Q: What does PBE give for LaNi2Ge2 (I4/mmm) (remark: doubtful: it includes the strain energy of another functional's geometry)?
A: The ΔHf is -0.6 eV/atom.

Q: What does GW (G0W0 from PBE) give for Al3GaN4 (Pm-3m) (at 6 GPa)?
A: The theoretical energy gap is 3.6 eV.
Measurements on Al0.75Ga0.25N (alloy, wurtzite, P63mc) find a band gap of 5.25 eV (film, 300 K, deep-UV photoluminescence).

Task: estimate the PET-MAD-S 1.6 (machine-learned potential) result for Hf4TiC2N3 (R3m).
Answer: shear modulus (VRH average) 159.2 GPa, VRH-averaged elastic modulus E 386.2 GPa, C11 429.7 GPa, C12 118.8 GPa, C13 128.7 GPa and C33 404.3 GPa

Q: What does AM05 give for rock-salt HfC (Fm-3m) (-1.5% biaxial strain in the (110) plane)?
A: The N(E) within ~0.2 eV of EF is 0.146 states/eV per atom.

Q: What does r2SCAN give for Pb2TiSnO6 (P4/mmm) (on the lattice of Ba2TiSnO6)?
A: The theoretical energy gap is 2.2 eV.

Task: estimate the PBEsol result for MgCdGa4O8 (F-43m) (+2% uniaxial strain along [110], other dimensions held).
Answer: theoretical energy gap 2.1 eV

Q: What does r2SCAN give for cubic vanadium carbide (-2% biaxial strain in the (001) plane)?
A: The mean atomic volume is 9 Å³ per atom.
In the lab, unstrained VC (Fm-3m) shows a volume of 9.14 Å³/atom (diffraction).

Task: estimate the PBE+U result for SrMgMnF6 (P-31c).
Answer: theoretical lowest unoccupied minus highest occupied band energy on the Brillouin-zone sampling grid (can exceed the band gap, 0 if smaller than 0.1 eV) 4.15 eV

Task: estimate the PBEsol result for 10H-zinc sulphide (+1.5% biaxial strain in the (0001) plane).
Answer: effective mass of electrons 0.17 mₑ
Measurements on unstrained ZnS (phase not stated) find an electron mass of 0.28 m_e (at Γ).

Q: What does PBEsol give for GaScN2 (P3m1) (on the lattice of GaAlN2) (remark: without LO-TO splitting)?
A: The highest phonon wavenumber at q = 0 (without LO–TO splitting) is 753 cm^-1.

Q: What does PET-OMAD-S (machine-learned potential) give for Ge3SiO8 (P2/m) (+2.4% biaxial strain in the (010) plane)?
A: The energy relative to the unstrained structure is 11.61 meV/atom and the avg. in-plane stress (+ = tension) is 8.069 GPa.

Q: What does HSE06@PBE give for Hf2ZrSiO8 (Cm) (at 2.5 GPa)?
A: The theoretical energy gap is 5.4 eV.

Task: estimate the r2SCAN result for a free-standing 2D crystal of HfSeTe (+2% biaxial strain in its plane).
Answer: energy relative to the unstrained structure 7.323 meV/atom and mean in-plane 2D stress (positive = tensile) 1.469 N/m

Task: estimate the PBE result for SrNi2Ge2 (I4/mmm).
Answer: ΔHf -0.5 eV/atom

Q: What does PET-OMat-S (machine-learned potential) give for MgZnO2 (P3m1) (-1.5% uniaxial strain along [0001])?
A: The mean atomic volume is 12 Å³ per atom.

Q: What does SevenNet-l3i5 (machine-learned potential) give for HZO (HfZrO4) (Pc) (+1.5% biaxial strain in the (100) plane, other dimensions held)?
A: The energy relative to the unstrained structure is 6.371 meV/atom and the avg. in-plane stress (+ = tension) is 5.361 GPa.

Q: What does MACE-MPA-0 (machine-learned potential) give for Zr4AgCu (C2/m) (+0.75% biaxial strain in the (010) plane)?
A: The energy relative to the unstrained structure is 1.097 meV/atom and the avg. in-plane stress (+ = tension) is 1.142 GPa.

Q: What does PBE give for B1 rubidium bromide (-1.5% biaxial strain in the (110) plane)?
A: The mean atomic volume is 42 Å³ per atom.
Measurements on unstrained RbBr (Fm-3m) find a volume of 40.65 Å³/atom (diffraction).

Q: What does r2SCAN give for Hf4Al2CN (P-3m1)?
A: The N(E) within ~0.2 eV of EF is 0.344 states/eV per atom.

Q: What does r2SCAN give for Ta3Nb2VN6 (P3) (+1.2% biaxial strain in the (0001) plane)?
A: The N(E) within ~0.4 eV of EF is 0.139 states/eV per atom, the energy relative to the unstrained structure is 6.664 meV/atom and the avg. in-plane stress (+ = tension) is 7.902 GPa.

Q: What does PBE give for nitratine (sodium nitrate) (-3% biaxial strain in the (0001) plane)?
A: The unit-cell parameter a is 5.008 Å, the unit-cell edge length c is 17.62 Å, the ρ is 2.213 g/cm^3, the average distance from each atom to its closest neighbor is 1.494 Å, the minimum distance from N to its nearest neighbors is 1.267 Å and the longest N–neighbour distance in the first coordination sphere is 1.267 Å.
In experiments on unstrained NaNO3 (R-3c), the density is 2.26 g/cm³ (293 to 298 K). In experiments on unstrained NaNO3 (calcite type, R-3c), a = 5.07, c = 16.81 Å (single crystal, Laue X-ray diffraction).

Q: What does r²SCAN+rVV10 give for VFeP2S6 (C2) (+2% biaxial strain in the (001) plane, other dimensions held)?
A: The magnetization M is 0.1 μ_B/atom.

Q: What does rev-vdW-DF2 give for GaIn3Sb4 (Amm2)?
A: The mean atomic volume is 35 Å³ per atom.

Q: What does PBEsol give for Cr2VAs2I2 (C2/m) (+2.4% uniaxial strain along [001])?
A: The unit-cell parameter a is 13.45 Å, the b-axis length is 3.780 Å, the unit-cell edge length c is 6.941 Å, the ρ is 5.834 g/cm^3, the average distance from each atom to its closest neighbor is 2.548 Å and the minimum distance from As to its nearest neighbors is 2.441 Å.

Q: What does r2SCAN give for CoMn (Pm-3m) (remark: doubtful)?
A: The avg. Fermi velocity vF is 3.386 10⁵ m/s.

Task: estimate the r2SCAN result for ZrTa3Nb4N8 (P3m1) (+1% biaxial strain in the (0001) plane).
Answer: strain along the (0001) plane normal -0.492 %

Q: What does PBE give for MgCdZnS3 (P3m1)?
A: The bulk modulus B0 is 58 GPa.

Q: What does PBE give for Ga2PN (R3m)?
A: The mean atomic volume is 16 Å³ per atom.

Q: What does SevenNet-0 (machine-learned potential) give for PbZrS2F2 (P4mm)?
A: The C44 is 3.81 GPa.

Task: estimate the LDA result for RePtSb (F-43m) (on the lattice of MnPtSb) (remark: doubtful).
Answer: softest optical mode frequency at q = 0 (negative if unstable) 95.26 cm^-1

Task: estimate the RPBE result for zirconium dioxide (ZrO2) (P4_2/nmc) (+2.4% uniaxial strain along [001]).
Answer: softest optical mode frequency at q = 0 (negative if unstable) 50.39 cm^-1

Task: estimate the MACE-MPA-0 (machine-learned potential) result for CuBiO2 (P4mm) (remark: without LO-TO splitting).
Answer: highest phonon wavenumber at q = 0 (without LO–TO splitting) 420 cm^-1